Simulation summary

formula; symmetry; system; measured; method; remark; result
W2RuNi; P4/mmm; -; -; AM05; -; "average DOS within approximately ±0.2 eV of the Fermi level 0.567 states/eV per atom; avg. Fermi velocity vF 4.999 10⁵ m/s"
LuTlTe2; R-3m; -; -; DFT-LDA; -; atomic volume 31 Å³/atom
KIBr2; R-3m; -; -; SCAN; -; calculated minimum direct band gap 2.241 eV
lead metaniobate (PbNb2O6); C2/m; -; -; WC; doubtful: it includes the strain energy of another functional's geometry; ΔEf -2.4 eV per atom
Ga4BP5; R3m; -; -; r2SCAN meta-GGA; -; conduction-band effective mass 0.23 m_0
HgZn4S5; I-4; -; -; r2SCAN+SOC; -; atomic volume 21 Å³/atom
In3Sc2Os; P4/mmm; -; -; r2SCAN meta-GGA; -; "mass density 7.806 g/cm³; ⟨dNN⟩ 2.969 Å; length of lattice vector a 3.194 Å; unit cell dimension c 13.03 Å; average distance from the In site to its 12 nearest neighbors 3.325 Å"
SrPbCu2Sb2; P-3m1; -; -; DFT (PBEsol); -; lowest zone-centre optic mode frequency (negative when imaginary) 47.98 cm^-1
CrMoAu10; C2/m; -; -; HISS; -; net magnetization 0.7 Bohr magnetons per atom
BaZrPb2O6; P4mm; -; -; HSE06 hybrid DFT; -; lowest zone-centre optic mode frequency (negative when imaginary) -99.39 cm^-1
TaNbMo2P4; Amm2; -; -; PET-OMat-S (machine-learned potential); -; "polycrystalline shear modulus in the Voigt-Reuss-Hill approximation 125.2 GPa; Young's modulus E in the Hill approximation 309.4 GPa; isotropic Poisson ratio (VRH) 0.236; polycrystalline longitudinal sound velocity 6.720 km/s; polycrystalline transverse sound velocity 3.951 km/s; Debye temperature derived from elastic moduli 525.6 K"
Sc3InN4; Pm-3m; under 3 GPa pressure; -; DFT-LDA; -; calculated minimum direct band gap 0.614 eV
RuAsO4; I41md; -; -; PET-OMat-S (machine-learned potential); -; lowest zone-centre optic mode frequency (negative when imaginary) 121.6 cm^-1
Hg3ZnSe3Te; R3m; -; -; Stillinger-Weber (force field); -; "elastic stiffness c44 18.79 GPa; maximum zone-centre vibrational frequency of the computational cell 287.6 cm^-1; isotropic Poisson ratio (VRH) 0.333; polycrystalline longitudinal sound velocity 3.257 km/s; polycrystalline transverse sound velocity 1.631 km/s; Debye temperature derived from elastic moduli 179.2 K"
Ca2BN2Cl; R-3m; -; -; PET-OMAD-S (machine-learned potential); -; ΔEf -1.6 eV per atom
PdSnF6; R-3; under biaxial strain of -0.75% in the (0001) plane; -; PET-MAD-S 1.6 (machine-learned potential); -; lowest zone-centre optic mode frequency (negative when imaginary) -75.48 cm^-1
rock salt titanium carbide; -; +2% [111] uniaxial strain; -; HSE06 hybrid DFT; -; lowest zone-centre optic mode frequency (negative when imaginary) 505.8 cm^-1
BaAg5; P6/mmm; -; volume 21.94 Å³/atom (diffraction); OFR2; -; atomic volume 22 Å³/atom
LiYAuIn; F-43m; -; -; DFT (PBEsol); without LO-TO splitting; ω_max(Γ) 321 cm^-1
AgRb2VO4; I-42m; at 2.5 GPa; -; DFT (PBEsol); -; "lowest zone-centre optic mode frequency (negative when imaginary) -96.46 cm^-1; average high-frequency dielectric constant 3.513; polarization-averaged long-wavelength refractive index 1.874; double refraction (ne − no) 0.174"
Pb2CdSnSe4; R-3m; -; -; PET-OMat-S (machine-learned potential); -; atomic volume 28 Å³/atom
Pt4Se3S; I-42m; -; -; HSE06 hybrid DFT; -; atomic volume 21 Å³/atom
PdPtF6; R-3; +1% [0001] uniaxial strain; unstrained PdPtF6 (LiSbF6 type, R-3): a = 5.04, c = 14.18 Å; r2SCAN meta-GGA; -; "length of lattice vector a 5.007 Å; unit cell dimension c 14.63 Å; mass density 6.518 g/cm³; ⟨dNN⟩ 1.988 Å; longest F bond length in the first coordination shell 2.109 Å"
AuPS2; Pm; -; -; HSE06+D3; -; atomic volume 23 Å³/atom